Calculations on the (10-10) surface of potassium ferrite (P31c) with r2SCAN meta-GGA yield a surface energy γ of 0.48 J/m².
With r2SCAN+rVV10, we obtain for PtGaTe$_{3}$ (R-3) (no spin) an atomic volume of 27.2 A^3/atom.
Calculations on tetragonal BaMgB₈ (#99) with r2SCAN meta-GGA yield a calculated density of 3.84 g/cm^3, an energy above the convex hull of competing phases of 134 meV/atom, an E$_{coh}$ per atom of 5.60 eV atom⁻¹ and a DOS(E$_{F}$) of 0.09 per eV per atom.
With r2SCAN meta-GGA, we obtain for PtSnO$_{4}$ (P2/m) a bulk modulus K of 214 GPa.
Calculations on CoNi$_{4}$GeTe$_{2}$ (R3m) with r2SCAN meta-GGA yield a formation enthalpy of -0.03 eV atom⁻¹.
With PET-MAD, harmonic, on a structure that the potential relaxed and DFT didn't, we obtain for Mg4HfN4 (Pnnm) a lowest Γ-point optical phonon frequency from a machine-learned potential (negative if imaginary) of 66 cm⁻¹, an ω$_{max}$(Γ) (MLIP, no LO-TO splitting) of 732 cm⁻¹, a phonon ω$_{min}$ over cell-doubling q (ML potential, < 0 if imaginary) of 52 cm⁻¹, a frequency of the most unstable phonon mode with a machine-learned interatomic potential (negative, or 0 if all modes are stable) of 0 cm⁻¹, a maximum phonon frequency (machine-learning potential) of 770 cm⁻¹ and a mean phonon frequency ⟨ω⟩ (MLIP) of 381 cm⁻¹.
Calculations on copper ferrite (Imma) (transition: Néel) with HSE06 fit to orders, Monte Carlo yield a Néel point from a fit to magnetic orders with the HSE06 hybrid functional of 597 K.
With r2SCAN+rVV10, we obtain for NiTiTe$_{4}$ (P2$_{1}$/m) (remark: the magnetic order is undecided) a net spin moment of 0.00 μB/atom.
With r2SCAN meta-GGA, we obtain for D022 TaPt$_{3}$ (I4/mmm) a formation enthalpy of -0.76 eV atom⁻¹.
With r2SCAN meta-GGA, we obtain for InOsO$_{4}$ (P2$_{1}$/c) an atomic volume of 11.8 A^3/atom.
With r2SCAN meta-GGA, we obtain for Fe$_{3}$Ge (I4/mmm) a net spin moment of 1.92 μB/atom. Experiment gives Fe3Ge (Ni3Sn type, P63/mmc) a saturation moment per atom of 1.43 μB.
With r2SCAN+rVV10, harmonic, we obtain for NdMo$_{2}$O$_{7}$ (Cmcm) a lowest Γ-point optical phonon frequency (r2SCAN, negative if imaginary) of -34 cm⁻¹, a maximum Γ-point phonon frequency ω$_{max}$ (r²SCAN, no non-analytic term correction) of 1055 cm⁻¹, a r2SCAN frequency of the softest cell-doubling mode (imaginary shown as negative) of -52 cm⁻¹, a largest-magnitude imaginary frequency in the r2SCAN phonon spectrum (shown as negative, 0 if none) of -52 cm⁻¹ and a highest frequency in the r²SCAN phonon dispersion of 1055 cm⁻¹.
With r2SCAN meta-GGA, we obtain for Co$_{2}$Sn$_{2}$Ge (P-6m2) a net spin moment of 0.00 μB/atom.
With the RPA on formation and cohesion (on r2SCAN's orbitals), we obtain for CaSiP$_{2}$ (I-42d) a RPA-calculated E$_{form}$ of -0.76 eV atom⁻¹ and a RPA atomization energy per atom of 3.94 eV atom⁻¹.
With HSE06 hybrid DFT, we obtain for HgMoSe$_{2}$ (R3m) a calculated energy band gap of 0.81 eV.
Calculations on FePd$_{2}$ (I4/mmm) with r2SCAN meta-GGA yield a bulk modulus K of 170 GPa.
With r2SCAN meta-GGA, we obtain for FeTiN (P4/nmm) a bulk modulus K of 220 GPa.
With r2SCAN+D4, we obtain for TeSe$_{2}$ (P3$_{1}$) a bulk modulus K of 19 GPa.
Calculations on the (0001) surface of La$_{15}$Ge$_{9}$O (P6$_{3}$mc) with r2SCAN meta-GGA yield a surface energy γ of 0.86 J/m².
With vdW-DF3-opt2, we obtain for Ge$_{2}$SbTe$_{2}$ (R-3m) a net spin moment of 0.00 μB/atom.
Calculations on YCo10Al2 (Immm) (double counting: fixed, bands: r2scan, kelvin: 600) with r2SCAN+DMFT at 600 K with a fixed double counting yield a magnetic-ion share of the DMFT DOS at the gap edge where that share is smaller (0 if gapless or if a wide band sets the gap) of 0.00 % and an average long-lived magnetic moment of the Co atoms from DMFT of 0.48 μB.
With r2SCAN meta-GGA, we obtain for the (11-20) surface of ScZn$_{2}$ (P6$_{3}$/mmc) a vacuum work function of 4.33 eV.
With HSE06+D3, we obtain for thallium(I) selenide (P31m) a calculated direct gap E$_{g}$^dir of 1.35 eV and a calculated density of 9.11 g/cm^3. In experiments on Tl2Se (tetragonal, P4/n), the density is 9.05 g/cm³.
With a learned potential, on a structure that the potential relaxed and DFT didn't, we obtain for BiSc$_{3}$Te$_{6}$ (Pm) a volume after relaxation with a machine-learning interatomic potential instead of DFT of 31.16 A^3/atom, an E$_{f}$ (MLIP energy and geometry, not DFT-relaxed) of -1.091 eV atom⁻¹ and a MLIP energy above competing phases (MLIP-relaxed structure, no DFT relaxation) of 15 meV/atom.
Calculations on Ti$_{2}$CrFe$_{2}$Ga (C2/m) with r2SCAN meta-GGA yield a calculated energy band gap of 0.00 eV.
With r2SCAN meta-GGA, we obtain for NaAlTe$_{2}$ (I-42d) a net spin moment of 0.00 μB/atom.
With r2SCAN meta-GGA, we obtain for vanadium nitride (P4$_{2}$/mcm) (no spin) a calculated density of 6.25 g/cm^3, an E$_{coh}$ per atom of 5.91 eV atom⁻¹ and a DOS(E$_{F}$) of 0.649 per eV per atom. Measurements on VN (NaCl type, Fm-3m) find a cohesive energy of 6.34 eV per atom. Measurements on VN (cubic, Fm-3m) find a density of 6080 kg/m³, or 6.08 g/cm³.
With r2SCAN meta-GGA, we obtain for MgZnBe$_{4}$N$_{4}$ (P2/m) a calculated energy band gap of 4.28 eV.
With r2SCAN meta-GGA, we obtain for InTaF$_{3}$ (P-3) (remark: the magnetic order is undecided) a largest atomic magnetic moment of 0.05 μB, a J$_{s}$ of 0.02 T and a magnitude of the spin polarization at the Fermi level of 31 %.
Calculations on KCO3 (P21212) with r2SCAN meta-GGA yield an atomic volume of 14.4 A^3/atom. When KCO3 (P21/c) is measured, the volume is 15.44 Å³/atom (diffraction).
With r2SCAN meta-GGA, we obtain for Ba$_{2}$NiThO$_{6}$ (R-3m) a formation enthalpy of -2.72 eV atom⁻¹.
With r2SCAN meta-GGA, we obtain for Co$_{2}$TiS$_{4}$ (P-3m1) a largest atomic magnetic moment of 1.83 μB, a J$_{s}$ of 0.00 T, a magnitude of the spin polarization at the Fermi level of 0.00 % and a FM stabilisation energy against the most favourable competing order of -132 meV per magnetic atom.